First-principles data

Mn2FeB2 [Cmmm, #65]
functional: PET-OMat-S (machine-learned potential)
remark: without LO-TO splitting
highest Γ-point phonon frequency: 819 1/cm

CaZn4Se5 [I-4m2]
functional: DFT-r2SCAN
remark: without LO-TO splitting
highest Γ-point phonon frequency: 287 1/cm

PbCdSn2Te4 [C2/m, #12]
functional: DFT-r2SCAN
remark: without LO-TO splitting
highest Γ-point phonon frequency: 115 1/cm

NaLiAu2F8 [C2/m]
functional: DFT-PBEsol
remark: without LO-TO splitting
highest Γ-point phonon frequency: 597 1/cm

MgHf2Rh [P4mm, #99], pressurized to 6 GPa
functional: HISS
remark: without LO-TO splitting
highest Γ-point phonon frequency: 314 1/cm

MgZnCd5Te7 [Cm, #8], pressurized to 3 GPa
functional: DFT-PBEsol
remark: without LO-TO splitting
highest Γ-point phonon frequency: 280 1/cm

SnB2O3Cl2 [P31m]
functional: rVV10
remark: without LO-TO splitting
highest Γ-point phonon frequency: 922 1/cm

CsRbAuBi [Ama2, #40], with the lattice vectors of CsKAuBi
functional: DFT-PBEsol
remark: without LO-TO splitting
highest Γ-point phonon frequency: 153 1/cm

Al2Ga3BP6 [Pmm2, #25]
functional: GFN1-xTB (tight binding)
remark: without LO-TO splitting
highest Γ-point phonon frequency: 571 1/cm

Ba2SrMg2P4 [C2/m, #12]
functional: DFT-r2SCAN
remark: without LO-TO splitting
highest Γ-point phonon frequency: 393 1/cm

Tl2SCl6 [Fm-3m, #225]
functional: PET-OMAD-S (machine-learned potential)
remark: without LO-TO splitting
highest Γ-point phonon frequency: 341 1/cm

AlNbO4 [Pnc2]
functional: PET-OMAD-S (machine-learned potential)
remark: without LO-TO splitting
highest Γ-point phonon frequency: 857 1/cm

A15 Ti3Ir, (001) biaxial strain, ε = +2.4%
functional: DFT-PBEsol
remark: without LO-TO splitting
highest Γ-point phonon frequency: 334 1/cm

germanium selenide [R-3m, #166]
functional: vdW-DF3-opt2
remark: without LO-TO splitting
highest Γ-point phonon frequency: 247 1/cm
measured: GeSe (gamma, hexagonal layered, P63mc): highest zone-centre phonon = 269 cm⁻¹ (Raman spectroscopy)

ordered W0.5Mo0.5Rh [I4/mmm, #139]
functional: DFT-PBEsol
remark: without LO-TO splitting
highest Γ-point phonon frequency: 244 1/cm

TiNbSe4 [P2/m, #10], (001) biaxial strain, ε = -1%
functional: GFN1-xTB (tight binding)
remark: doubtful: it relaxed to a cell whose proportions differ from the given one's by over 8%; without LO-TO splitting
highest Γ-point phonon frequency: 297 1/cm

tantalum dioxide [P-3m1, #164]
functional: r2SCAN+D3(BJ)
remark: without LO-TO splitting
highest Γ-point phonon frequency: 598 1/cm

ordered Zn0.5Hg0.5SnO3 [R3, #146], with the lattice vectors of ZnHgPb2O6
functional: DFT-PBEsol
remark: without LO-TO splitting
highest Γ-point phonon frequency: 562 1/cm

MgIrCuGa [F-43m, #216]
functional: DFT-r2SCAN
remark: without LO-TO splitting
highest Γ-point phonon frequency: 318 1/cm

SiSTe [R-3m]
functional: rVV10
remark: without LO-TO splitting
highest Γ-point phonon frequency: 396 1/cm

Y3AlN4 [R3m, #160]
functional: DFT-r2SCAN
remark: without LO-TO splitting
highest Γ-point phonon frequency: 753 1/cm

zinc telluride [P6422, #181], (11-20) biaxial strain, ε = -2.4%
functional: DFT-r2SCAN
remark: without LO-TO splitting
highest Γ-point phonon frequency: 206 1/cm
measured: unstrained ZnTe (zinc blende, F-43m): highest zone-centre phonon = 177 cm⁻¹ (single crystal, 300 K, off-resonance Raman)

Pb3HgTe4 [P4/mmm, #123]
functional: GFN1-xTB (tight binding)
remark: without LO-TO splitting
highest Γ-point phonon frequency: 161 1/cm

ordered Cd0.5Zn0.5Te [P3m1, #156]
functional: rVV10
remark: without LO-TO splitting
highest Γ-point phonon frequency: 169 1/cm